{"formula": "Co5Fe", "sg": "Cmmm", "xc": "revTPSS", "calculated electronic band gap [eV]": 0.00}
{"formula": "Pb15NbTe24", "sg": "P1", "xc": "r²SCAN+rVV10", "volume per atom [A^3/atom]": 33.6}
{"formula": "In4Sb3Se(211)", "sg": "I-42m", "xc": "r²SCAN+rVV10", "E_surf [J/m2]": 0.41}
{"formula": "BaCuTe3Y", "sg": "Cmcm", "xc": "the study of doping limits (r²SCAN+rVV10, against HSE06's band edges)", "depth of the n-type pinning level below the bottom of the conduction band [eV]": 0.32, "VBM-referenced Fermi energy at the hole-doping limit [eV]": -0.34, "lower of the two doping limits, each measured into the gap from its band edge [eV]": -0.34}
{"formula": "O3Sn2Sr", "sg": "Pcca", "xc": "r²SCAN", "electronic part of the relative permittivity at the r²SCAN level": 3.91}
{"formula": "LiLaSe2", "sg": "R-3m", "xc": "r²SCAN", "net spin moment [μB/atom]": 0.00}
{"formula": "La3Te2S", "sg": "P-3m1", "xc": "r²SCAN+rVV10", "net spin moment [μB/atom]": 0.00}
{"formula": "Al2Ba2F11K(103)", "sg": "I4/mmm", "xc": "r²SCAN", "E_surf [J/m2]": 0.43}
{"formula": "MgPt3", "sg": "Pm-3m", "xc": "r²SCAN", "calculated electronic band gap [eV]": 0.00}
{"formula": "CGe3P16Si4Zn8(112)", "sg": "I-4", "xc": "r²SCAN", "remark": "may be polar", "E_surf [J/m2]": 1.03}
{"formula": "InOY3", "sg": "Pm-3m", "xc": "r²SCAN", "calculated electronic band gap [eV]": 0.00}
{"formula": "AuMg3", "sg": "P6_3cm", "xc": "r²SCAN", "net spin moment [μB/atom]": 0.00}
{"formula": "Co2DyGe2(105)", "sg": "I4/mmm", "xc": "r²SCAN", "E_surf [J/m2]": 1.44}
{"formula": "magnesium zirconium trioxide", "sg": "R-3", "xc": "HSE06", "HSE06 Fermi surface complexity factor for electrons": 8.2, "effective mass m* of electrons along the axis of smallest mass from the HSE06 hybrid functional [m_e]": 2.51, "HSE06 conduction-band effective mass in the heavy-mass direction [m_e]": 7.16, "smallest HSE06 direct gap between the first and second conduction bands near the band edge [eV]": 0.22, "assured HSE06 conduction-band complexity factor": 8.2, "assured DOS mass m_d* for electrons from HSE06 [m_e]": 10.89}
{"formula": "AlGa3N4", "sg": "Pmn2_1", "xc": "r²SCAN", "net spin moment [μB/atom]": 0.00}
{"formula": "silver metasilicate", "sg": "P2_12_12_1", "xc": "r²SCAN", "ρ [g/cm³]": 6.01, "energy above the lowest-energy combination of other phases [meV atom⁻¹]": 13, "cohesive energy per atom [eV per atom]": 4.73, "expt.": "density 6070 kg/m³ (orthorhombic)"}
{"formula": "GdMgGa", "sg": "P-62m", "xc": "r²SCAN", "bulk modulus B [GPa]": 62}
{"formula": "NY2Zr", "sg": "Immm", "xc": "r²SCAN", "formation enthalpy [eV per atom]": -0.92}
{"formula": "Fe6Ga2Al", "sg": "C2/m", "xc": "r²SCAN", "ρ [g/cm³]": 7.40, "energy above the lowest-energy combination of other phases [meV atom⁻¹]": 27, "cohesive energy per atom [eV per atom]": 4.27, "DOS(E_F) [per eV per atom]": 0.41}
{"formula": "HfSn6Te8", "sg": "R-3", "xc": "r²SCAN+rVV10", "net spin moment [μB/atom]": 0.00}
{"formula": "BaGe3SiO9", "sg": "P-6c2", "case": "(10-11) surface", "xc": "r²SCAN", "remark": "perhaps lowered by a distortion", "E_surf [J/m2]": 1.08}
{"formula": "CuNi6Zr2(20-1)", "sg": "C2/m", "xc": "r²SCAN", "r²SCAN ΔE_ads(H) [eV]": -1.01}
{"formula": "AlGdNi4", "sg": "Cmmm", "xc": "r²SCAN", "bulk modulus B [GPa]": 149}
{"formula": "CuGeAsSe", "sg": "Pmn21", "case": "(010) surface", "xc": "r²SCAN", "remark": "on (010), next to Se", "dissociative chemisorption energy of H2 with fragments on neighbouring sites at the r²SCAN level [eV]": 1.00}
{"formula": "chalcopyrite As2BeGe", "case": "put: donor, on: anion, density: saturated, kelvin: 300, level: r2scan", "xc": "py-sc-fermi, on r²SCAN's energies and band edges", "log₁₀ of the number of donor atoms incorporated in the lattice per cubic centimeter": 16.3}
{"formula": "BGa3N4", "sg": "Cm", "xc": "HSE06 with spin-orbit coupling where it matters, over all directions", "CBM effective mass [m_e]": 0.31}
{"formula": "BiSc3S6", "sg": "Pnma", "xc": "r²SCAN+rVV10", "calculated electronic band gap [eV]": 1.68}
{"formula": "hafnium zirconate", "sg": "P2_1/c", "xc": "SCAN", "volume per atom [A^3/atom]": 12.6}
{"formula": "BC18O2F15", "sg": "P-1", "xc": "r²SCAN+rVV10", "volume per atom [A^3/atom]": 11.8, "expt.": "volume 12.77 Å³/atom (203 K, diffraction)"}
{"formula": "Ge3Hf3Mo2", "sg": "P6_3/mcm", "xc": "r²SCAN", "volume per atom [A^3/atom]": 17.3}
{"formula": "MgO3PbSn", "sg": "Pnma", "case": "without spin polarization", "xc": "r²SCAN", "G [GPa]": 23.9, "modulus of elasticity in tension [GPa]": 57}
{"formula": "In4AsP3", "sg": "P-43m", "xc": "r²SCAN", "volume per atom [A^3/atom]": 26.4}